Computed values

[PET-OMAD-S (machine-learned potential)] Ag2Si4BiAs5 in P1, triclinic: volume = 23.3 Å³/atom
[DFT-r2SCAN] FrCsAu6Se4 in C2/m, monoclinic: volume = 31.9 Å³/atom
[DFT-PBEsol] HfTaCN in R-3m, rhombohedral: volume = 11.2 Å³/atom
[DFT-r2SCAN] Mg2RhAl3 in P63/mmc, hexagonal: volume = 16.7 Å³/atom
[DFT-HSE06] AgZnGaTe3 in Cm, monoclinic: volume = 30.3 Å³/atom
[r²SCAN+rVV10] TiTaWRu in P4mm, tetragonal: volume = 15.6 Å³/atom
[PET-OMAD-S (machine-learned potential)] La4Sc4Ge4CN in Cmmm: volume = 22.0 Å³/atom
[DFT-r2SCAN] Y2CoAl in P4/mmm, tetragonal: volume = 21.8 Å³/atom
[r²SCAN+rVV10] Sn4SeS3C4N4F4 in Pm, monoclinic: volume = 19.6 Å³/atom
[DFT-r2SCAN] MgSn4Te5 in R-3m, rhombohedral: volume = 31.3 Å³/atom
[PET-OMat-S (machine-learned potential)] TiAu9 in C2/m, monoclinic: volume = 17.7 Å³/atom
[DFT-r2SCAN] RaCd2As2 in P-3m1, trigonal: volume = 28.8 Å³/atom
[DFT-r2SCAN] AlAsS4 in I-4, tetragonal: volume = 24.2 Å³/atom
[DFT-PBEsol] YAlO3 in Pnma: volume = 10.1 Å³/atom [experimental value: YAlO3 (P63/mmc): volume = 12.34 Å³/atom (diffraction)]
[DFT-PBEsol] BiAs3Se6 in P21/m, monoclinic: volume = 24.7 Å³/atom
[DFT-r2SCAN] BaZrNb2O8 in P-3m1, trigonal: volume = 18.2 Å³/atom
[DFT-PBEsol] Ti2Nb2C3 in C2/m, monoclinic: volume = 11.8 Å³/atom
[DFT-PBEsol] Ru2PtAg in R3m, rhombohedral: volume = 14.6 Å³/atom
[DFT-r2SCAN] Mg2NiS2O2 in Cmmm, orthorhombic: volume = 13.2 Å³/atom
[PET-MAD-S 1.6 (machine-learned potential)] KPF6 in R-3: volume = 13.0 Å³/atom [experimental value: KPF6 (Pa-3): volume = 14.32 Å³/atom (diffraction)]
[DFT-HSE06] Pt2Ni3Cu in P4/mmm (remark: doubtful): volume = 13.0 Å³/atom
[PET-OMAD-S (machine-learned potential)] LiYPtGe in F-43m, cubic: volume = 16.9 Å³/atom
[HSE06+D3] InS in P-1, triclinic (remark: doubtful: it relaxed to a cell whose proportions differ from the given one's by over 8%): volume = 25.1 Å³/atom [experimental value: InS (Pnnm): volume = 23.29 Å³/atom (diffraction)]
[r²SCAN+rVV10] HfAuIn in P-6m2, hexagonal: volume = 19.7 Å³/atom